crystal; symmetry; case; functional; result; measured
AlInSrSe4; P4/nbm; -; r²SCAN; "relative permittivity εr (electronic contribution, averaged over directions) 5.465; zero-frequency electronic refractive index (directional average) 2.338; Δn (ne − no) 0.283"; -
Zn3MgO4; Cmmm; -2.4% uniaxial deformation along [100], cell otherwise fixed; vdW-DF-cx; calculated Eg^dir 1.539 eV; Zn3MgO4 (alloy, P63mc): band gap 3.83 eV (film, optical absorption)
InScN2; Cm; -; PBEsol; ΔHf -0.87 eV per atom; -
MgBaBO3F; P-6; -; HSE06+BSE; "Eb (lowest direct exciton) 1.473 eV; E_opt (first bright exciton) 6.092 eV; real part of the complex refractive index at 589 nm with excitonic effects 1.725"; -